Simulation summary

Formula  Symmetry  Method  V/N [A^3/atom]  measured
ClCuTe2  Pcca, orthorhombic  r2SCAN+rVV10  27  ClCuTe2 (P21/c): volume = 27.39 Å³/atom (diffraction)
Ba2CuPdO4  C2/m  r2SCAN+rVV10  16  -
K3Mn5Na2O10  C2/m, monoclinic  r2SCAN+U+rVV10  12  -
Ir7Ru6U4  C2/m, monoclinic  r²SCAN  16  -
Y2MnCoSi2  P4/nmm  r²SCAN  18  -
N2NbNd  Fd-3m, cubic  GGA-PBE  13  -
OSe3Zr2  R-3m, rhombohedral  r2SCAN+rVV10  22  -
Na5Pb3Pd6  Cm, monoclinic  r²SCAN  21  -